Simulation summary

S substituting for O (next to 1 Bi and 2 Mg) in MgBi2O4 (C2/m) (1 in 16) was studied in r2SCAN+rVV10, where its calculated largest energy gap near the Fermi level equals 2.135 eV and its calculated gap between the highest occupied and lowest unoccupied levels equals 2.135 eV.
Within DFT-r2SCAN, Ba2 Hg1 (No. 139) is found to have an electronic DOS in a window of about ±0.4 eV centered on the Fermi energy of 0.902 states/eV per atom.
Within DFT-HSE06, Al3 Cu1 Mo2 (No. 194) is found to have a calculated band gap Eg of 0.00 eV.
Within DFT-r2SCAN, W incorporated on the Sc sublattice in Al4 Pd5 Sc1 (No. 123) (sublattice concentration 1/4) is found to have an electronic DOS in a window of about ±0.4 eV centered on the Fermi energy of 0.450 states/eV per atom.
The (10-10) surface of Ga3N2P (P31m) (5.1 Å film) was studied in DFT-HSE06, where its calculated band gap Eg equals 2.14 eV.
Within r2SCAN+rVV10, the (110) face of Fe1 Ni1 Zn2 (No. 123) (thickness t = 5.5 Å) is found to have an electronic DOS in a window of about ±0.2 eV centered on the Fermi energy of 0.603 states/eV per atom, a spin polarization around the Fermi energy of -34.03 % and a largest single-site spin moment (m_max) of 2.935 Bohr magnetons.
Within DFT-PBEsol, the (001) face of B1 Nb1 V1 (No. 139) (thickness t = 6.5 Å) is found to have an electronic DOS in a window of about ±0.2 eV centered on the Fermi energy of 0.706 states/eV per atom.
Te4 Ti1 Zr1 (No. 10) was studied in r2SCAN+D3(BJ), where its lattice constant a equals 6.614 angstrom, its unit-cell parameter b equals 3.886 angstrom and its lattice parameter c equals 6.741 angstrom. Experiment gives Te4 Ti1 Zr1 (P2/m) c = 6.55 Å (X-ray diffraction, on the paper's own axes).